Calculated properties

gersdorffite (NiAsS) in P213, No. 198
functional: r2SCAN+rVV10
DOS within ~0.4 eV of E_F: 0.493 states/eV per atom

ScSiSe3 in R-3, No. 148, two-dimensional crystal, layer count 4
functional: r2SCAN
conduction-band effective mass: 0.61 m0

(0 0 1)-oriented NaErCl4 surface in P2/c, No. 13, 6.8 Å slab
functional: PBEsol
surface energy per unit area: 0.29 J/m²

La2ScZrAs4 in P2/m, No. 10, neutral La vacancy defect (v_{La}) (site 2 of 2), 32-atom simulation cell, with respect to the elemental phases
functional: PET-OMat-S (machine-learned potential)
formation energy: 4.20 eV

LaRhPdSi2 in I-4m2, (100) surface, 8.3 Å film
functional: HSE06
computed E_g: 0.00 eV

Pd3Ag in Pm-3m
functional: r2SCAN+SOC
DOS within ~0.2 eV of E_F: 0.999 states/eV per atom

TiSnPt2Se8 in C2/m, neutral Se vacancy (site 4 of 4), 24-atom cell, from the pure elements
functional: r2SCAN
remark: doubtful: it includes the strain energy of another functional's geometry
formation energy: 1.22 eV

Hf3Ta2NbC6 in P3m1, No. 156, Sc atom occupying a Hf lattice site (Sc_{Hf}) (site 2 of 3), 1 out of 9
functional: PBEsol
ΔE_sub: 0.60 eV

Ga3AlB4N8 in P3m1, Hg substituting for B (site 1 of 4), 25% Hg
functional: r2SCAN
a: 2.945 Å
c lattice constant: 20.51 Å
average bond length at the dopant site (4 nearest neighbors): 2.283 Å
volume change per atom: 13.35 %

In4Sn5 in I4/mmm, Pb substituting for Sn (next to 8 In and 4 Sn), 1 in 15
functional: r2SCAN
a: 10.07 Å
c lattice constant: 4.822 Å
average bond length at the dopant site (12 nearest neighbors): 3.397 Å
volume change per atom: 0.637 %

NaAgGa2Te4 in I-42m
functional: PET-OMat-S+D3(BJ) (machine-learned potential)
elastic constant C44: 3.61 GPa
ω_max(Γ) of the simulation cell: 227.2 cm⁻¹
Poisson's ratio from the Hill-averaged bulk and shear moduli: 0.412
longitudinal acoustic velocity (polycrystalline average): 2.962 km/s
aggregate shear-wave velocity V_S: 1.145 km/s
θ_D from elastic constants: 122.0 K

MoVS3Te in P-6m2, No. 187, Re atom occupying a Mo lattice site (Re_{Mo}) (next to 6 S), 1 out of 6
functional: PBEsol
remark: doubtful: it includes the strain energy of another functional's geometry
ΔE_sub: 1.20 eV

BaCu2GeS4 in P3121, neutral H interstitial, 24-atom cell
functional: LDA
remark: doubtful: the moment doesn't fit the electron count, so bands are partly filled on this k-mesh
computed widest gap in the density of states around E_F: 1.412 eV
computed energy gap between occupied and unoccupied states: 0.000 eV
observed: undoped BaCu2GeS4 (P3121): band gap = 2.47 eV (powder)

(11-20)-oriented Ti4AuZnC2 surface in P-6m2, No. 187, 7.6 Å slab
functional: PBEsol
DOS within ~0.2 eV of E_F: 0.686 states/eV per atom

Y4InSe3 in I4/mmm
functional: r2SCAN+rVV10
E_f: -1.72 eV per atom

Co in P6/mmm, No. 191
functional: HSE06
maximum site-projected spin moment: 2.154 Bohr magnetons
observed: Co (phase not stated): ordered moment = 1.71 μB (for Co, net of 3d and 4s parts, neutron diffraction)